Formula, Space group, Case, Functional, Remark, Result, observed
Mg2VO3, P-3m1, -, r2SCAN+U, -, "magnetisation with spins free to turn 0.00 T; lead of the lowest order, collinear or not, over parallel spins 282 meV per magnetic atom", -
Cu2ZnSiSe2S2, #7, (10-1) surface, r2SCAN, -, surface energy 0.46 J/m², -
YHf2N3, #164, (10-12) surface, r2SCAN, "on (10−12), C next to Y, H to N", energy of CH4's fragments side by side in r2SCAN 0.48 eV, -
Zr4BN, #74, face: (1 1 0), r2SCAN, -, surface energy of the lowest termination of (110) 1.73 J/m²; work function of the lowest termination of (110) 3.60 eV, -
chalcopyrite-type ZnSiP2, -, (110) surface, r2SCAN+rVV10, -, semilocal electron affinity 4.14 eV; semilocal ionisation energy 5.63 eV, -
beta-As2Te3, #166, -, QSGW with the vertex, -, band gap by QSGW with the vertex 0.38 eV; least direct gap by QSGW with the vertex 0.43 eV, "As2Te3 (alpha, monoclinic, C2/m): band gap 0.46 eV; As2Te3 (amorphous): optical gap 0.82 eV (298 K, Tauc extrapolation, quadratic law, optical absorption)"
KCu3S2, C2/m, (001) surface, r2SCAN+rVV10, -, surface energy 0.52 J/m², -
HoGaGe, #194, (10-12) surface, r2SCAN, -, surface energy 0.61 J/m², -
KSrP, #62, -, HSE06, -, net moment 0.00 μB per atom, -
BaCuScTe3, #63, -, r2SCAN, -, energy of formation -1.36 eV per atom, -
Y3TaO7, #20, -, HSE06, -, static permittivity 21.6, -
CdZn2Te3, #9, -, r2SCAN+rVV10, -, "hole mass in the heaviest direction 0.64 mₑ; holes' distance to the next band at their edge 0.01 eV; holes' least distance to the next band, among the states near their edge 0.00 eV; distance from the holes' edge to the other spin's 0.00 eV", -
Ti2InN, P63/mmc, -, r2SCAN+rVV10, -, "mean linear thermal expansion at 300 K in the full quasi-harmonic approximation by r2SCAN 9.1 10⁻⁶/K; share of the positive part of the expansion at 300 K that modes with a negative Grüneisen parameter cancel, by r2SCAN 0.00 %", -
Mn3WO6, #148, -, r2SCAN, -, largest atomic moment 4.04 μB; magnetisation 0.00 T; lead of parallel spins over the best other order -33 meV per magnetic atom, "Mn3WO6 (Ni3TeO6-type, R3): ordered moment 4.4 μB (for Mn, 5 K, neutron powder diffraction)"
MoCoPt2, #123, -, r2SCAN, the magnetic order is undecided, largest atomic moment 1.93 μB; magnetisation 0.10 T; size of the spin polarisation at Fermi level 27 %; lead of parallel spins over the best other order -39 meV per magnetic atom, -
Lu12Y11MoO26(O2)11, Cm, -, r2SCAN, -, volume 12.4 Å³ per atom, -
Ag2Ga2Te3Se, #5, -, "HSE06 with spin-orbit coupling where it matters, averaged at 300 K, over all directions", -, mean hole mass in HSE06 0.39 mₑ, -
LiRh3Zn4, #139, (114) surface, r2SCAN, -, surface energy 1.60 J/m², -
SrCu2Ga, #166, (0001) surface, RPBE, relaxed again to a volume 9% larger than its try's, adsorption energy of N by RPBE -0.37 eV, -
Ca5Ni17Ge8, #38, -, r2SCAN, -, mean energy of a set of vacancies 1.01 eV, -
ZrRhSi, Pnma, -, r2SCAN, -, volume 16.0 Å³ per atom, -
SrBiO3, P21/c, -, r2SCAN, -, elongation of the equilibrium shape 1.01; flatness of the equilibrium shape 1.02; share of the equilibrium shape on its main form of face 28 %; mean surface energy of the equilibrium shape 0.72 J/m²; formation energy of a 5 nm particle -1.907 eV per atom; sphericity of the equilibrium shape 0.94, -
Y3IrO6, R-3, -, DD-RSH-CAM with spin-orbit coupling, -, calculated band gap 4.94 eV, -
Zr2CuSi2, #12, (20-1) surface, r2SCAN, -, work function 3.23 eV, -
chalcopyrite MgSiAs2, -, (110) surface, the study of adsorption in HSE06 (starting from r2SCAN's structures), -, adsorption energy of O by HSE06 0.11 eV; adsorption energy of S by HSE06 -0.24 eV; adsorption energy of O less that of S by HSE06 0.35 eV, -
CaBi2Te4, #166, (0001) surface, band alignment in G0W0 (on r2SCAN's bands), -, ionisation energy by G0W0 5.61 eV; electron affinity by G0W0 4.46 eV; barrier for holes from silicon by G0W0 at the most stable face -0.32 eV; limiting barrier from silicon by G0W0 -0.32 eV; barrier for electrons from silicon by G0W0 at the most stable face 0.16 eV, -
Li2MgSnS4, #31, (120) surface, r2SCAN, -, surface energy 0.35 J/m², -
CePt2Be2N, #139, neutral vacancy on the N sublattice, PBEsol, -, change of the net moment by a vacancy -0.34 μB, -
Y4AlSe3, Pm-3m, -, r2SCAN+rVV10, -, net moment 0.00 μB per atom, -
Cu2ZnSnSeS3, P1, -, HSE06, -, calculated band gap 1.29 eV, -
Sc3MnC4, #71, -, r2SCAN, -, largest atomic moment 2.57 μB; magnetisation 0.00 T; size of the spin polarisation at Fermi level 0.00 %; lead of parallel spins over the best other order -44 meV per magnetic atom, -
Ba2CdAs2, #72, -, r2SCAN, -, volume 32.9 Å³ per atom, "Ba2CdAs2 (Cmc21): volume 32.18 Å³/atom (150 K, diffraction)"